In3SbSe2 (Immm), at 0.5 GPa by r2SCAN+rVV10 -> average volume per atom 25.5 A^3/atom
Al<sub>8</sub>P<sub>3</sub>As<sub>4</sub>Sb (No. 6) by evGW0@r2SCAN -> calculated E<sub>gap</sub> 1.59 eV
AgPd<sub>2</sub>B (No. 160) by LDA -> average DOS within approximately ±0.2 eV of the Fermi level 0.244 states/eV per atom, average Fermi velocity 7.448 10⁵ m/s
AgMg<sub>3</sub>Ba<sub>2</sub> (No. 166) by r²SCAN -> cell length a 6.361 Å, c 16.29 Å, theoretical density 3.974 g/cm3, average nearest-neighbor distance 3.380 Å
InSnAs (F-43m) by GGA-PBEsol -> average volume per atom 27.7 A^3/atom
ZnHg<sub>2</sub>CdS<sub>4</sub> (No. 8) by r²SCAN -> average electron effective mass 0.09 m_0
Al<sub>4</sub>InAs<sub>4</sub>P (No. 160) by HSE -> calculated minimum direct band gap 1.909 eV
SiSn (No. 186) by LDA -> calculated E<sub>gap</sub> 0.55 eV
Ti<sub>2</sub>NbCN<sub>2</sub> (No. 38) by HSE (remark: doubtful: it includes the strain energy of another functional's geometry) -> formation energy -0.95 eV per atom
LiCuGa2Se3S (P1) by rMS-RPBEl -> average electron effective mass 0.18 m_0
zinc-blende cadmium monosulfide (No. 216), uniaxially strained by +1.6% along [111] by r²SCAN -> average volume per atom 25.5 A^3/atom [experiment: unstrained CdS (F-43m): volume 24.81 Å³/atom (diffraction)]
VSCl (No. 12) by GGA-PBEsol -> net magnetic moment μ 0.15 Bohr magnetons per atom
AuYSSe (No. 35) by HSE -> formation energy -1.35 eV per atom
In<sub>4</sub>Zn<sub>4</sub>SrBa<sub>3</sub> (No. 6) by PET-OMAD-S (machine-learned potential) -> average volume per atom 27.3 A^3/atom
Bi<sub>5</sub>Al<sub>2</sub>Ga<sub>3</sub> (No. 119) by vdW-DF2 -> formation energy -0.08 eV per atom
PtVTi<sub>2</sub> (No. 123) by LDA -> average volume per atom 14.4 A^3/atom